Relaxed structures from a DFT study of Pt on Ti's site in PbTiO3 (P4mm)

They can include metastable forms and reference structures, such as a clean host or a free molecule. Learned potentials proposed many of the starting structures, and made any amorphous part.

A periodic cell (O36Pb12PtTi11, charge +4, net moment 2 μB), relaxed in HSE06 with forces of up to 0.20 eV/Å left:
60
Lattice="7.6846 -3.8423 4.4826 3.8423 7.6846 -4.4826 -3.8423 7.6846 4.4826" pbc="T T T"
Pb 3.727 7.56 -4.344
O 3.832 5.742 -2.794
Ti 5.774 5.713 -2.385
O 5.79 5.738 -0.658
O 1.956 5.803 -0.564
O 1.908 9.615 -0.625
O 1.923 1.914 -0.369
Pb 3.965 3.957 0.097
Pb 3.83 7.714 0.139
Pb 3.842 11.501 0.142
Pb 7.69 3.84 0.18
Pb -0.043 7.736 0.178
Pb 7.675 7.684 0.176
Pb -0.037 11.467 0.186
O 1.918 -0.012 1.531
O -0.008 1.934 1.545
O 3.851 1.915 1.529
O 1.929 3.86 1.496
O 3.854 5.781 1.618
O 5.758 -0.02 1.696
Pt 1.923 1.928 1.691
O 7.681 1.911 1.728
O 5.759 3.85 1.676
O 9.6 3.84 1.7
O -0.015 5.77 1.687
O 7.679 5.78 1.682
O 1.94 7.697 1.692
O 5.763 7.711 1.678
O 3.861 9.609 1.65
O 1.933 11.511 1.683
O -0.023 9.594 1.803
Ti 5.802 1.924 2.126
Ti 1.929 5.814 2.101
Ti 9.564 5.764 2.141
Ti 9.611 1.906 2.202
Ti 5.749 5.785 2.156
Ti 1.94 9.604 2.18
Ti 5.76 9.604 2.21
Ti -1.917 9.606 2.325
O 1.933 1.948 3.511
O 1.959 5.766 3.825
O 5.712 -1.94 3.896
O 5.779 1.926 3.856
O -1.938 5.728 3.903
O 5.726 5.76 3.874
O 1.986 9.611 3.903
O 5.773 9.607 3.939
Pb 7.555 0.136 4.612
Pb 0.143 7.569 4.576
Pb 3.873 3.881 4.699
Pb 3.877 7.653 4.689
O 5.737 0.013 6.138
O 0.011 5.737 6.099
O 3.816 1.931 6.159
O 1.918 3.822 6.164
O 3.865 5.735 6.248
O 5.74 3.872 6.252
O 5.746 7.638 6.301
Ti 5.742 1.936 6.671
Ti 1.922 5.739 6.655

A periodic cell (O36Pb12PtTi11, charge +3, net moment 3 μB), relaxed in HSE06 with forces of up to 0.18 eV/Å left:
60
Lattice="7.6846 -3.8423 4.4826 3.8423 7.6846 -4.4826 -3.8423 7.6846 4.4826" pbc="T T T"
O 3.834 5.742 -2.788
Ti 5.773 5.726 -2.382
O 5.793 5.757 -0.66
O 1.947 5.819 -0.569
O 1.905 9.618 -0.626
O 1.919 1.917 -0.364
Pb 11.419 3.73 0.119
Pb 3.954 3.952 0.069
Pb 3.833 7.71 0.139
Pb 3.843 11.502 0.145
Pb 7.684 3.842 0.154
Pb -0.042 7.731 0.171
Pb 7.675 7.689 0.168
Pb -0.03 11.476 0.184
O 1.924 -0.018 1.542
O 3.855 1.911 1.541
O 1.931 3.864 1.53
O -0.01 1.932 1.574
O 3.854 5.79 1.617
O 5.76 -0.02 1.695
Pt 1.925 1.924 1.706
O 7.681 1.91 1.736
O 9.599 3.842 1.696
O 5.757 3.852 1.673
O -0.016 5.774 1.687
O 7.678 5.783 1.686
O 1.937 7.695 1.68
O 5.765 7.71 1.675
O 3.862 9.604 1.659
O 1.935 11.511 1.689
O -0.028 9.592 1.805
Ti 5.799 1.93 2.128
Ti 1.929 5.799 2.099
Ti 9.564 5.765 2.14
Ti 9.607 1.921 2.197
Ti 5.75 5.777 2.152
Ti 1.938 9.598 2.178
Ti 5.762 9.6 2.215
Ti -1.918 9.608 2.325
O 1.949 1.934 3.526
O 1.957 5.771 3.822
O 5.706 -1.926 3.895
O 5.757 1.935 3.853
O -1.93 5.713 3.898
O 5.725 5.756 3.87
O 1.981 9.591 3.895
O 5.77 9.591 3.94
Pb 7.568 0.124 4.585
Pb 0.14 7.574 4.566
Pb 3.87 3.877 4.694
Pb 3.88 7.652 4.677
O 5.738 0.012 6.132
O 0.013 5.735 6.104
O 3.818 1.929 6.169
O 1.92 3.821 6.177
O 5.738 3.872 6.257
O 3.866 5.735 6.257
O 5.749 7.638 6.307
Ti 5.749 1.927 6.667
Ti 1.922 5.746 6.659

A periodic cell (O36Pb12PtTi11), relaxed in DD-RSH-CAM:
60
Lattice="7.6846 -3.8423 4.4826 3.8423 7.6846 -4.4826 -3.8423 7.6846 4.4826" pbc="T T T"
Pb 3.776 7.615 -4.314
O 3.82 5.733 -2.774
Ti 5.784 5.733 -2.366
O 5.782 5.747 -0.652
O 1.908 5.79 -0.595
O 1.899 9.628 -0.64
O 1.908 1.905 -0.434
Pb 3.905 3.924 0.125
Pb 3.895 7.764 0.065
Pb 7.613 7.767 0.062
Pb 3.918 11.444 0.063
Pb -0.085 3.922 0.151
Pb 7.688 3.853 0.158
Pb -0.031 7.72 0.198
Pb -0.01 11.486 0.205
O 3.907 1.912 1.641
O 1.928 3.911 1.639
O 3.867 5.79 1.647
O 5.774 7.717 1.638
O 1.918 -0.066 1.653
O 5.779 -0.029 1.696
O -0.067 1.929 1.66
O 7.683 1.9 1.706
O 9.582 3.83 1.701
O 5.779 3.856 1.673
O -0.018 5.79 1.697
O 7.68 5.776 1.664
O 1.92 7.705 1.673
O 3.863 9.607 1.651
O 1.913 11.504 1.694
Pt 1.924 1.925 1.771
O -0.029 9.597 1.776
Ti 5.769 1.927 2.129
Ti 1.946 5.79 2.106
Ti 5.777 5.785 2.124
Ti 9.576 5.785 2.13
Ti 9.591 1.915 2.184
Ti 1.935 9.6 2.161
Ti 5.767 9.601 2.168
Ti -1.943 9.582 2.29
O 1.941 1.947 3.71
O 5.759 1.936 3.843
O 1.956 5.777 3.823
O 5.778 5.795 3.826
O 5.739 -1.954 3.865
O -1.951 5.733 3.876
O 1.979 9.588 3.864
O 5.773 9.588 3.874
Pb 3.791 3.791 4.584
Pb 0.078 7.596 4.622
Pb 3.873 7.64 4.684
O 3.827 1.937 6.145
O 1.93 3.821 6.143
O 5.742 0.031 6.159
O 0.021 5.735 6.15
O 5.754 3.868 6.256
O 3.863 5.747 6.251
O 5.747 7.643 6.27
Ti 1.926 5.742 6.647
Ti 5.746 1.925 6.655

A periodic cell (O36Pb12PtTi11, charge -1, net moment 1 μB), relaxed in DD-RSH-CAM with forces of up to 0.12 eV/Å left:
60
Lattice="7.6846 -3.8423 4.4826 3.8423 7.6846 -4.4826 -3.8423 7.6846 4.4826" pbc="T T T"
Pb 3.818 7.66 -4.328
O 3.834 5.737 -2.813
Ti 5.778 5.728 -2.34
O 1.909 1.905 -0.709
O 1.926 5.728 -0.65
O 5.752 5.727 -0.624
O 1.92 9.616 -0.634
Pb 0.004 7.686 0.144
Pb 3.933 7.784 0.106
Pb 7.585 7.79 0.104
Pb 3.936 11.43 0.099
Pb 0.01 11.526 0.137
Pb -0.033 3.862 0.164
Pb 3.852 3.881 0.168
Pb 7.69 3.852 0.154
O -0.003 9.603 1.643
O 1.913 -0.083 1.719
O 5.78 -0.009 1.681
O -0.08 1.922 1.705
O 3.918 1.912 1.74
O 7.688 1.908 1.664
O 5.78 3.843 1.693
O 9.587 3.83 1.676
O 1.925 3.922 1.723
O 0.004 5.783 1.675
O 3.86 5.774 1.692
O 7.676 5.76 1.676
O 1.915 7.702 1.673
O 5.771 7.676 1.709
O 3.825 9.607 1.708
O 1.91 11.511 1.676
Pt 1.917 1.918 1.942
Ti 9.608 1.907 2.128
Ti 1.936 5.796 2.142
Ti 9.581 5.784 2.135
Ti 1.902 9.608 2.144
Ti 5.765 9.613 2.104
Ti 5.775 1.915 2.151
Ti 5.772 5.761 2.154
O 5.784 9.629 3.823
O 5.793 -1.924 3.858
O 5.795 1.898 3.865
O -1.906 5.793 3.851
O 1.909 5.799 3.857
O 5.787 5.768 3.86
O 1.892 9.608 3.853
O 1.921 1.924 4.203
Pb 3.74 3.744 4.576
Pb 0.008 7.645 4.649
Pb 3.843 7.675 4.622
O 5.769 3.833 6.129
O 3.829 5.762 6.131
O 5.753 7.681 6.117
O 5.756 0.024 6.172
O 3.858 1.932 6.181
O 1.925 3.858 6.181
O 0.014 5.752 6.182
Ti 5.774 1.932 6.625
Ti 5.739 5.74 6.559
Ti 1.928 5.768 6.632

A periodic cell (O36Pb12PtTi11, charge -2), relaxed in DD-RSH-CAM with forces of up to 0.16 eV/Å left:
60
Lattice="7.6846 -3.8423 4.4826 3.8423 7.6846 -4.4826 -3.8423 7.6846 4.4826" pbc="T T T"
Pb 3.816 7.665 -4.375
O 3.853 5.736 -2.862
Ti 5.777 5.754 -2.338
O 1.937 5.698 -0.745
O 5.724 5.758 -0.618
O 1.994 9.6 -0.642
Pb -0.003 3.836 0.13
Pb 7.698 3.844 0.145
Pb 0.045 7.654 0.1
Pb 0.023 11.56 0.083
Pb 3.824 3.882 0.171
Pb 3.983 7.827 0.159
Pb 7.574 7.79 0.189
O 5.727 9.577 0.154
Pb 3.95 11.41 0.164
O 0.014 9.6 1.54
O 7.677 1.915 1.62
O 9.588 3.845 1.641
O 0.027 5.78 1.638
O 1.906 -0.086 1.706
O 5.784 0.01 1.652
O -0.085 1.923 1.659
O 5.784 3.839 1.69
O 1.921 3.935 1.708
O 3.86 5.761 1.726
O 7.676 5.755 1.704
O 1.905 7.691 1.685
O 1.904 11.523 1.676
O 3.918 1.92 1.768
O 3.774 9.605 1.845
Pt 1.913 1.925 1.871
O 5.77 7.625 1.858
Ti 9.616 1.906 2.031
Ti 5.75 1.913 2.145
Ti 9.613 5.781 2.125
Ti 5.755 9.61 2.109
Ti 5.765 5.728 2.21
Ti 1.933 5.782 2.161
Ti 1.869 9.614 2.151
O -1.92 9.586 3.58
O -1.834 5.813 3.846
O 5.809 -1.858 3.863
O 5.797 1.868 3.865
O 5.776 5.695 3.92
O 1.867 5.77 3.876
O 1.796 9.62 3.861
O 5.796 9.67 3.912
Pb 3.709 3.709 4.614
Pb -0.043 7.677 4.642
Pb 3.825 7.711 4.571
O 5.779 3.798 6.048
O 5.758 7.693 6.004
O 3.803 5.764 6.052
O 5.767 0.022 6.167
O 0.01 5.762 6.197
O 3.899 1.927 6.28
O 1.922 3.9 6.28
Ti 5.743 5.736 6.392
Ti 5.81 1.929 6.618
Ti 1.922 5.801 6.634

A periodic cell (O36Pb12PtTi11, charge -3, net moment 1 μB), relaxed in DD-RSH-CAM with forces of up to 0.13 eV/Å left:
60
Lattice="7.6846 -3.8423 4.4826 3.8423 7.6846 -4.4826 -3.8423 7.6846 4.4826" pbc="T T T"
Pb 3.838 7.722 -4.375
O 3.806 5.738 -2.849
Ti 5.764 5.679 -2.383
O 1.939 1.947 -0.726
O 5.76 5.69 -0.663
O 1.892 5.802 -0.707
O 1.925 9.543 -0.637
Pb 7.64 3.843 0.102
Pb 3.837 7.643 0.135
Pb 7.694 7.679 0.143
Pb -0.038 11.557 0.078
Pb -0.013 7.649 0.155
Pb 0.116 3.729 0.271
Pb 3.734 3.724 0.274
O 1.891 -0.212 1.39
O -0.143 1.859 1.63
O 4.059 1.902 1.591
O 7.687 1.902 1.606
O 9.536 3.821 1.624
O 1.921 4.059 1.639
O 7.665 5.784 1.625
O 5.772 7.677 1.632
O -0.016 9.622 1.612
O 1.892 11.517 1.629
O 5.814 -0.004 1.679
O 5.821 3.868 1.735
O -0.019 5.8 1.712
O 1.856 7.695 1.704
O 3.791 9.584 1.677
O 3.861 5.803 1.793
Ti 5.746 9.643 2.037
Ti 9.598 1.927 2.077
Ti 9.588 5.748 2.123
Ti 5.761 5.775 2.148
Ti 1.904 9.613 2.092
Ti 5.801 1.911 2.167
Ti 1.913 5.79 2.203
Pt 1.831 1.134 2.882
O -1.966 5.747 3.81
O 5.742 9.548 3.786
O 1.947 9.644 3.794
O 5.711 -1.832 3.88
O 5.747 1.903 3.899
O 1.898 5.695 3.94
O 5.823 5.827 3.859
O 1.899 2.358 4.433
Pb 0.102 3.802 4.526
Pb 3.736 3.775 4.55
Pb 3.836 7.693 4.607
Pb -0.026 7.755 4.651
O 5.773 3.854 6.148
O 5.74 7.687 6.08
O 5.745 -0.001 6.194
O 3.86 1.925 6.162
O 0.005 5.774 6.194
O 3.838 5.775 6.157
O 1.917 3.91 6.351
Ti 5.743 5.754 6.533
Ti 5.761 1.926 6.598
Ti 1.908 5.794 6.648

A periodic cell (O36Pb12PtTi11, charge -4), relaxed in DD-RSH-CAM with forces of up to 0.18 eV/Å left:
60
Lattice="7.6846 -3.8423 4.4826 3.8423 7.6846 -4.4826 -3.8423 7.6846 4.4826" pbc="T T T"
Pb 3.828 7.767 -4.367
O 3.816 5.723 -2.811
Ti 5.777 5.689 -2.384
O 1.92 1.963 -0.741
O 5.79 5.646 -0.652
O 1.846 5.773 -0.718
O 1.995 9.529 -0.599
Pb 7.646 7.686 0.042
Pb 3.933 11.451 0.021
Pb 7.649 3.866 0.102
Pb 3.893 7.653 0.055
Pb -0.026 11.576 0.09
Pb 0.008 7.639 0.181
Pb 0.079 3.75 0.259
Pb 3.71 3.758 0.274
O 1.889 -0.195 1.412
O -0.254 1.889 1.504
O 4.07 1.93 1.53
O 7.686 1.896 1.586
O 9.551 3.803 1.645
O 1.879 4.067 1.628
O 5.778 7.651 1.642
O -0.009 9.64 1.612
O 1.907 11.522 1.614
O 5.802 0.002 1.654
O 5.823 3.868 1.725
O 7.666 5.724 1.707
O -0.031 5.814 1.722
O 3.805 9.571 1.664
O 1.828 7.695 1.764
O 3.855 5.747 1.864
Ti 5.76 9.638 2.039
Ti 5.802 1.919 2.126
Ti 9.594 1.93 2.07
Ti 9.558 5.773 2.15
Ti 1.925 9.609 2.083
Ti 1.922 5.797 2.222
Ti 5.765 5.769 2.18
Pt 1.897 1.109 2.948
O 5.715 -1.864 3.82
O -1.964 5.775 3.85
O 5.744 9.526 3.792
O 1.971 9.673 3.784
O 5.721 1.925 3.861
O 5.827 5.822 3.894
O 1.879 5.675 3.957
O 1.921 2.369 4.462
Pb 3.765 3.758 4.544
Pb 3.838 7.704 4.58
Pb -0.048 7.764 4.644
O 5.781 3.859 6.145
O 3.842 5.779 6.125
O 5.737 7.687 6.056
O 3.866 1.936 6.172
O -0.003 5.784 6.18
O 5.779 0.015 6.318
O 1.906 3.894 6.363
Ti 5.742 5.755 6.518
Ti 5.753 1.91 6.637
Ti 1.906 5.775 6.598

A periodic cell (O36Pb12PtTi11, charge +1, net moment 1 μB), relaxed in DD-RSH-CAM with forces of up to 0.26 eV/Å left:
60
Lattice="7.6846 -3.8423 4.4826 3.8423 7.6846 -4.4826 -3.8423 7.6846 4.4826" pbc="T T T"
Pb 3.756 7.601 -4.357
O 3.823 5.737 -2.777
Ti 5.768 5.762 -2.373
O 5.789 5.773 -0.664
O 1.917 5.831 -0.595
O 1.905 9.62 -0.647
O 1.918 1.915 -0.397
Pb 7.681 3.845 0.146
Pb 3.93 3.929 0.089
Pb 3.826 7.691 0.136
Pb -0.026 7.719 0.196
Pb 7.676 7.688 0.17
Pb -0.017 11.481 0.201
Pb 3.836 11.513 0.178
O 1.922 -0.064 1.577
O -0.063 1.931 1.583
O 3.905 1.916 1.555
O 1.932 3.907 1.568
O 5.767 -0.031 1.688
Pt 1.925 1.923 1.685
O 7.679 1.902 1.713
O 9.586 3.833 1.693
O 5.775 3.865 1.671
O -0.024 5.777 1.694
O 3.86 5.79 1.65
O 7.684 5.795 1.657
O 1.922 7.694 1.681
O 5.772 7.713 1.674
O 3.863 9.602 1.685
O 1.936 11.508 1.676
O -0.027 9.599 1.8
Ti 5.77 1.932 2.125
Ti 1.93 5.763 2.116
Ti 5.767 5.782 2.142
Ti 9.59 5.768 2.129
Ti 9.59 1.923 2.186
Ti 1.944 9.594 2.172
Ti 5.765 9.596 2.207
Ti -1.922 9.603 2.312
O 1.946 1.939 3.563
O 5.745 1.945 3.836
O 1.954 5.748 3.826
O 5.762 5.769 3.845
O 5.694 -1.913 3.873
O -1.924 5.676 3.883
O 1.993 9.588 3.871
O 5.763 9.574 3.918
Pb 7.591 0.1 4.581
Pb 0.11 7.599 4.573
Pb 3.87 3.872 4.678
Pb 3.876 7.654 4.684
O 5.729 0.024 6.127
O 0.016 5.719 6.119
O 3.826 1.933 6.187
O 1.926 3.821 6.187
O 5.753 3.875 6.272
O 3.871 5.742 6.269
O 5.749 7.641 6.291
Ti 5.746 1.92 6.667
Ti 1.924 5.747 6.656

A periodic cell (O36Pb12PtTi11, charge +2, net moment 2 μB), relaxed in DD-RSH-CAM with forces of up to 0.18 eV/Å left:
60
Lattice="7.6846 -3.8423 4.4826 3.8423 7.6846 -4.4826 -3.8423 7.6846 4.4826" pbc="T T T"
Pb 3.751 7.588 -4.354
O 3.825 5.735 -2.79
Ti 5.765 5.74 -2.38
O 5.763 5.742 -0.665
O 1.937 5.802 -0.591
O 1.913 9.616 -0.649
O 1.929 1.926 -0.403
Pb 3.947 3.937 0.14
Pb 3.828 7.71 0.128
Pb 7.692 3.845 0.159
Pb -0.031 7.728 0.196
Pb 7.68 7.684 0.183
Pb -0.023 11.471 0.19
Pb 3.844 11.506 0.172
O 3.891 1.931 1.542
O 1.938 3.891 1.525
O 1.913 -0.05 1.573
O -0.053 1.933 1.557
O 3.858 5.777 1.647
O 5.755 -0.023 1.688
Pt 1.922 1.93 1.666
O 7.68 1.902 1.715
O 9.594 3.833 1.696
O 5.77 3.861 1.68
O -0.018 5.766 1.692
O 7.682 5.793 1.662
O 1.925 7.696 1.693
O 5.766 7.712 1.673
O 3.858 9.604 1.678
O 1.937 11.51 1.671
O -0.021 9.602 1.798
Ti 5.79 1.924 2.125
Ti 1.929 5.795 2.113
Ti 9.583 5.763 2.129
Ti 9.603 1.912 2.188
Ti 5.764 5.792 2.151
Ti 1.941 9.603 2.178
Ti 5.762 9.598 2.208
Ti -1.918 9.607 2.309
O 1.917 1.943 3.547
O 5.774 1.924 3.839
O 1.952 5.754 3.82
O 5.692 -1.91 3.881
O -1.926 5.685 3.89
O 5.757 5.779 3.852
O 1.982 9.617 3.882
O 5.759 9.576 3.921
Pb 7.581 0.113 4.597
Pb 0.104 7.584 4.574
Pb 3.876 3.88 4.687
Pb 3.876 7.651 4.693
O 5.732 0.021 6.128
O 0.012 5.725 6.118
O 3.826 1.93 6.186
O 1.924 3.823 6.189
O 5.756 3.872 6.271
O 3.866 5.745 6.267
O 5.747 7.643 6.283
Ti 5.743 1.924 6.675
Ti 1.922 5.745 6.662

A periodic cell (O36Pb12PtTi11, charge +4, net moment 2 μB), relaxed in DD-RSH-CAM:
60
Lattice="7.6846 -3.8423 4.4826 3.8423 7.6846 -4.4826 -3.8423 7.6846 4.4826" pbc="T T T"
Pb 3.696 7.532 -4.193
O 3.828 5.765 -2.758
Ti 5.768 5.692 -2.353
O 1.865 5.787 -0.561
O 5.773 5.763 -0.649
O 1.917 9.628 -0.646
O 1.91 1.898 -0.425
Pb 7.678 3.846 0.14
Pb 3.931 3.939 0.076
Pb -0.041 7.748 0.141
Pb 7.672 7.682 0.134
Pb 3.824 11.503 0.14
Pb 3.837 7.723 0.172
Pb -0.027 11.462 0.19
Pb -0.13 4.003 0.275
O 1.882 -0.042 1.447
O 3.882 1.808 1.532
O -0.04 1.903 1.451
O 1.833 3.882 1.521
Pt 1.906 1.907 1.615
O 1.936 7.709 1.646
O 5.809 -0.039 1.673
O 7.702 1.916 1.689
O 5.744 3.821 1.702
O 9.621 3.832 1.704
O -0.035 5.8 1.679
O 3.822 5.777 1.671
O 7.678 5.762 1.696
O 5.772 7.719 1.717
O 3.874 9.618 1.713
O 1.925 11.516 1.735
O -0.025 9.594 1.798
Ti 5.852 1.922 2.113
Ti 9.528 5.765 2.138
Ti 1.909 5.862 2.093
Ti 9.575 1.877 2.221
Ti 5.745 5.783 2.153
Ti 1.936 9.594 2.196
Ti 5.791 9.626 2.192
Ti -1.9 9.604 2.298
O 1.891 1.895 3.501
O 5.887 1.828 3.843
O 1.835 5.923 3.822
O 5.811 -1.993 3.887
O -1.995 5.79 3.895
O 5.74 5.759 3.853
O 1.952 9.525 3.899
O 5.92 9.739 3.923
Pb 3.903 3.89 4.675
Pb 0.184 7.566 4.746
Pb 3.89 7.635 4.65
O 3.832 1.932 6.125
O 1.933 3.834 6.13
O 0.016 5.79 6.149
O 5.779 0.017 6.154
O 5.728 3.872 6.212
O 3.878 5.734 6.195
O 5.759 7.648 6.299
Ti 5.712 1.979 6.674
Ti 1.988 5.709 6.663

A periodic cell (O36Pb12PtTi11, charge +3, net moment 3 μB), relaxed in DD-RSH-CAM with forces of up to 0.22 eV/Å left:
60
Lattice="7.6846 -3.8423 4.4826 3.8423 7.6846 -4.4826 -3.8423 7.6846 4.4826" pbc="T T T"
O 3.84 5.758 -2.775
Ti 5.748 5.722 -2.37
O 5.768 5.772 -0.667
O 1.911 9.62 -0.66
O 1.883 5.789 -0.596
O 1.933 1.927 -0.412
Pb 11.434 3.735 0.076
Pb 7.682 3.843 0.148
Pb 3.928 3.947 0.067
Pb -0.039 7.744 0.145
Pb 3.814 7.708 0.134
Pb 7.675 7.695 0.156
Pb -0.02 11.474 0.196
Pb 3.823 11.501 0.161
Pb -0.126 3.977 0.279
O 1.988 -0.041 1.495
O 3.894 1.831 1.527
O -0.042 2 1.507
O 1.859 3.898 1.519
Pt 1.923 1.928 1.631
O 1.911 7.698 1.65
O 5.776 -0.036 1.668
O 7.696 1.904 1.686
O 5.756 3.83 1.694
O 9.607 3.845 1.693
O -0.03 5.769 1.654
O 3.825 5.769 1.673
O 7.671 5.783 1.673
O 5.758 7.703 1.693
O 3.851 9.595 1.694
O 1.945 11.508 1.707
O -0.024 9.601 1.786
Ti 5.848 1.926 2.112
Ti 9.542 5.746 2.119
Ti 1.914 5.839 2.101
Ti 5.747 5.784 2.149
Ti 9.601 1.914 2.181
Ti 1.933 9.587 2.191
Ti 5.752 9.585 2.219
Ti -1.901 9.62 2.301
O 1.92 1.924 3.525
O 5.859 1.834 3.839
O 1.83 5.883 3.825
O 5.731 -1.882 3.903
O -1.872 5.731 3.902
O 5.755 5.767 3.852
O 1.958 9.529 3.895
O 5.762 9.577 3.93
Pb 3.898 7.643 4.641
Pb 3.884 3.879 4.719
Pb 0.151 7.559 4.775
O 5.746 0.032 6.134
O 0.031 5.753 6.134
O 3.833 1.938 6.205
O 1.929 3.827 6.218
O 5.748 3.872 6.248
O 3.875 5.735 6.259
O 5.762 7.642 6.281
Ti 5.732 1.955 6.683
Ti 1.963 5.722 6.684

A periodic cell (O36Pb12PtTi11, charge +4, net moment 2 μB), relaxed in HSE06 with forces of up to 0.19 eV/Å left:
60
Lattice="7.6846 -3.8423 4.4826 3.8423 7.6846 -4.4826 -3.8423 7.6846 4.4826" pbc="T T T"
Pb 3.694 7.535 -4.237
O 3.833 5.767 -2.757
Ti 5.777 5.688 -2.349
O 5.781 5.77 -0.634
O 1.908 9.629 -0.622
O 1.868 5.785 -0.54
O 1.915 1.904 -0.396
Pb 7.684 3.849 0.134
Pb 3.935 3.937 0.057
Pb -0.045 7.744 0.134
Pb 3.848 7.735 0.147
Pb 7.674 7.691 0.105
Pb 3.832 11.5 0.106
Pb -0.124 3.992 0.231
Pb -0.024 11.466 0.179
O 1.895 -0.025 1.464
O -0.028 1.911 1.478
O 3.866 1.833 1.563
O 1.86 3.861 1.551
O 1.937 7.707 1.645
O 5.798 -0.033 1.675
Pt 1.907 1.908 1.665
O 7.703 1.918 1.696
O 5.74 3.828 1.7
O 9.621 3.837 1.709
O -0.029 5.788 1.684
O 3.827 5.774 1.657
O 7.674 5.761 1.697
O 5.77 7.717 1.702
O 3.87 9.617 1.698
O 1.925 11.513 1.736
O -0.025 9.59 1.804
Ti 5.845 1.931 2.116
Ti 5.743 5.787 2.15
Ti 9.519 5.77 2.148
Ti 1.917 5.854 2.091
Ti 9.581 1.881 2.229
Ti 1.937 9.592 2.197
Ti 5.786 9.622 2.178
Ti -1.9 9.601 2.304
O 1.885 1.886 3.533
O 1.864 5.904 3.832
O 5.806 -2.006 3.894
O 5.865 1.853 3.856
O -2.007 5.789 3.904
O 5.739 5.763 3.864
O 1.953 9.525 3.913
O 5.907 9.725 3.922
Pb 3.889 3.881 4.643
Pb 3.89 7.633 4.643
Pb 0.172 7.575 4.704
O 3.828 1.929 6.112
O 1.928 3.831 6.117
O 0.013 5.789 6.145
O 5.779 0.012 6.157
O 5.725 3.871 6.213
O 3.877 5.734 6.195
O 5.76 7.648 6.309
Ti 5.714 1.973 6.67
Ti 1.982 5.711 6.657

A periodic cell (O36Pb12PtTi11, charge +3, net moment 3 μB), relaxed in HSE06 with forces of up to 0.19 eV/Å left:
60
Lattice="7.6846 -3.8423 4.4826 3.8423 7.6846 -4.4826 -3.8423 7.6846 4.4826" pbc="T T T"
O 3.845 5.76 -2.773
Ti 5.752 5.717 -2.372
O 5.767 5.769 -0.655
O 1.891 5.788 -0.585
O 1.911 9.619 -0.642
O 1.932 1.927 -0.4
Pb 11.431 3.746 0.064
Pb 3.929 3.937 0.055
Pb 7.681 3.851 0.132
Pb -0.041 7.736 0.139
Pb 3.83 7.723 0.104
Pb 7.664 7.704 0.138
Pb 3.843 11.499 0.139
Pb -0.131 3.963 0.232
Pb -0.017 11.471 0.173
O 1.969 -0.03 1.508
O -0.035 1.978 1.545
O 1.875 3.879 1.53
O 3.883 1.851 1.559
O 5.779 -0.029 1.675
Pt 1.922 1.925 1.674
O 7.694 1.91 1.693
O 5.753 3.834 1.697
O 9.606 3.846 1.696
O -0.023 5.769 1.655
O 3.828 5.764 1.673
O 7.667 5.782 1.671
O 1.915 7.697 1.655
O 5.754 7.703 1.684
O 3.854 9.594 1.681
O 1.946 11.509 1.704
O -0.02 9.603 1.786
Ti 5.841 1.934 2.119
Ti 9.541 5.748 2.125
Ti 1.923 5.837 2.1
Ti 9.605 1.913 2.182
Ti 5.744 5.785 2.151
Ti 1.936 9.589 2.187
Ti 5.75 9.584 2.218
Ti -1.902 9.618 2.3
O 1.919 1.914 3.553
O 1.856 5.868 3.836
O 5.726 -1.889 3.914
O 5.842 1.859 3.856
O -1.879 5.726 3.909
O 5.758 5.774 3.867
O 1.963 9.544 3.903
O 5.759 9.574 3.941
Pb 3.893 7.645 4.639
Pb 3.869 3.865 4.694
Pb 0.151 7.565 4.724
O 5.735 0.028 6.125
O 0.028 5.747 6.122
O 3.827 1.935 6.196
O 1.925 3.826 6.21
O 5.749 3.869 6.248
O 3.871 5.736 6.261
O 5.767 7.646 6.282
Ti 5.736 1.952 6.678
Ti 1.958 5.729 6.681
